Computed values

| compound | symmetry | system | method | remark | volume [A^3/atom] | lab value |
|---|---|---|---|---|---|---|
| Cs2PtC2 | P-3m1 | - | MS2 | - | 29 | volume 28.71 Å³/atom (diffraction) |
| PtPd3Ge2Si2 | Pm | - | r²SCAN | - | 16 | - |
| KAuO | P63/mmc | - | GGA-PBEsol | - | 19 | - |
| beta-tin nitride | - | - | PET-MAD-S 1.6 (machine-learned potential) | - | 17 | - |
| FePdNi6 | P4/mmm | - | r²SCAN | - | 11 | - |
| ordered MoS1.5Se0.5 | Pmn21 | -1.5% biaxial strain parallel to (010) | GFN1-xTB (tight binding) | doubtful: it relaxed to a cell whose proportions differ from the given one's by over 8% | 18 | - |
| CoNi3Si8 | Pm-3m | +0.5% biaxial strain parallel to (001) | SevenNet-0 (machine-learned potential) | - | 13 | - |
| Ga2InN3 | I4/mmm | - | PET-OMat-S (machine-learned potential) | - | 11 | - |
| Y3Sc2InN6 | Cm | +1% biaxial strain parallel to (001) | SevenNet-l3i5 (machine-learned potential) | - | 14 | - |
| aluminum sulfide | R-3c | - | GGA-PBE | - | 18 | - |
| Ti2TaCo3 | Cm | -2.4% uniaxial strain along [001] | GGA-PBEsol | - | 13 | - |
| selenium | Pmma | - | vdW-DF2 | - | 27 | Se (P21/c): volume 30.13 Å³/atom (diffraction) |